First-principles data

[DFT (PBEsol)] Ca1 O3 Te1 (space group P2₁/m): average electron effective mass = 0.99 mₑ
[DFT (PBEsol)] N6 Nb5 Ta1 (space group P6̄m2), at 20 GPa: density of states N(E) averaged over approximately E_F ± 0.4 eV = 0.197 states/eV per atom
[MACE-MPA-0 (machine-learned potential)] Ge1 Sb2 Se4 (space group I4̄m2), at 1.5 GPa: volume = 25.8 Å3/atom
[DFT (PBE)] WC-type ZrTe, (0001) in-plane biaxial strain of -0.75%: unit cell dimension a = 3.757 Å, c-axis lattice parameter = 3.905 Å, density ρ = 7.612 g/cm³, average nearest-neighbor distance = 2.918 Å, distance from zirconium to the closest atom in its first coordination shell = 2.918 Å, longest Zr–neighbour distance in the first coordination sphere = 2.918 Å [lab value: unstrained ZrTe (P-6m2): a = 3.763, c = 3.862 Å (diffraction)]
[HSE06 hybrid DFT] In3AlN4 (space group P-43m): calculated bandgap = 1.47 eV
[PBE+U] F6 Fe1 Mg1 Na1 (space group P3̄1c): E_f = -3.12 eV atom⁻¹
[DFT (PBE)] Cr2 F8 In1 Li1 (space group I422), (001) in-plane biaxial strain of +1.2%: unit cell dimension a = 5.358 Å, c-axis lattice parameter = 10.37 Å, density ρ = 4.215 g/cm³, average nearest-neighbor distance = 2.038 Å, distance from indium to the closest atom in its first coordination shell = 2.245 Å, longest In–neighbour distance in the first coordination sphere = 2.245 Å
[DFT (PBE)] Ba1 O6 Pb1 Zr2 (space group Amm2), at 9 GPa: direction-averaged hole mass m_h (harmonic mean) = 1.599 mₑ
[DFT (PBEsol)] Ge3 Pd3 Ta1 Ti2 (space group Amm2): density of states N(E) averaged over approximately E_F ± 0.2 eV = 0.502 states/eV per atom
[DFT-LDA] Ag3 Sn1 (space group P6̄m2): density of states N(E) averaged over approximately E_F ± 0.2 eV = 0.266 states/eV per atom, mean carrier speed at the Fermi energy = 12.32 10⁵ m/s
[DFT (PBEsol)] Al1 As5 Ga7 P3 (space group Cm), (001) in-plane biaxial strain of -0.8%: volume = 21.5 Å3/atom
[vdW-DF-C09] Nb1 O4 Ru1 (space group Cmmm): calculated bandgap = 0.00 eV
[rev-vdW-DF2] ReCl6 (space group R-3), -3% uniaxial strain along [0001], other dimensions held: magnetic moment per atom = 0.14 μB/atom
[DFT (PBEsol)] tetragonal SrTiO₃, ε = +2% along [001], all other strain components zero: average nearest-neighbor distance = 2.096 Å, distance from oxygen to the closest atom in its first coordination shell = 1.952 Å, longest O–neighbour distance in the first coordination sphere = 1.991 Å
[DFT (PBEsol)] LaCu2 (space group P6/mmm): volume = 19.5 Å3/atom [lab value: volume = 20.76 Å³/atom (diffraction)]
[HSE06@PBE] Ba1 Ga1 La1 O4 (space group I4mm), -3% uniaxial strain parallel to [001]: calculated E_g^dir = 5.154 eV
[DFT-LDA] Mn1 Ni1 S1 Se1 (space group Pmc2₁), ε = +1% along [100], all other strain components zero: calculated bandgap = 0.00 eV
[DFT (PBEsol)] B2 GdAg (space group Pm3̄m): volume = 23.5 Å3/atom [lab value: volume = 24.76 Å³/atom (diffraction)]
[PET-OMat-S (machine-learned potential)] W3Mo5N8 (space group P3m1): E_f = -0.42 eV atom⁻¹
[PET-OMAD-S (machine-learned potential)] As1 Bi1 Ga1 In1 (space group Pmm2): Voigt–Reuss–Hill shear modulus = 18.17 GPa, Young's modulus E in the Hill approximation = 48.09 GPa
[DFT (PBE)] Al2 C3 N3 Zr8 (space group P3̄m1): calculated bandgap = 0.00 eV
[PBE+D3] Bi2 Se1 Te2, nanosheet, biaxial strain ε_∥ = +2.4%: lowest zone-center optical phonon frequency (negative if imaginary) = 36.28 cm⁻¹
[PET-OMAD-S+D3(BJ) (machine-learned potential)] Pb2ScNbO6 (space group Amm2): volume = 13.3 Å3/atom
[DFT-LDA] Sr2TiSnO6 (space group Pmm2), at 7.5 GPa (remark: doubtful): direction-averaged hole mass m_h (harmonic mean) = 1.038 mₑ